First-principles data

| formula | symmetry | method | remark | formation energy [eV per atom] | measured |
|---|---|---|---|---|---|
| TaNb3As2Bi2 | Cm, monoclinic | PET-OMAD-S (machine-learned potential) | - | -0.22 | - |
| Bi2O2Te | I4/mmm, tetragonal | MACE-MPA-0 (machine-learned potential) | - | -1.04 | - |
| AuCuPb4Sn4 | C2, monoclinic | DFT-PBEsol | - | -0.03 | - |
| Nb2CN | P4/mmm, tetragonal | DFT (LDA) | - | -1.03 | - |
| Ge5Sn3 | P3m1, trigonal | PBE+SOC | doubtful: it includes the strain energy of another functional's geometry | 0.05 | - |
| BeSc2P2Te | P-6m2 | PET-OMat-S (machine-learned potential) | - | -0.80 | - |
| Na6SbBi | P-6m2 | DFT-r2SCAN | doubtful: it includes the strain energy of another functional's geometry | -0.54 | - |
| Sr2CuWO6 | Fm-3m, cubic | DFT-r2SCAN | - | -2.50 | - |
| TiCu | P4/mmm, tetragonal | DFT (LDA) | doubtful: it includes the strain energy of another functional's geometry | -0.01 | TiCu (P4/nmm): formation enthalpy = -22.2 kJ/mol (powder, calorimetry) |
| LaFePtSn2 | I-4m2, tetragonal | RPBE | - | -0.47 | - |
| ZrLi | P4/nmm | PET-OMat-S (machine-learned potential) | - | 0.08 | - |
| YHfFe2Co2 | Imm2, orthorhombic | MACE-MPA-0 (machine-learned potential) | - | -0.21 | - |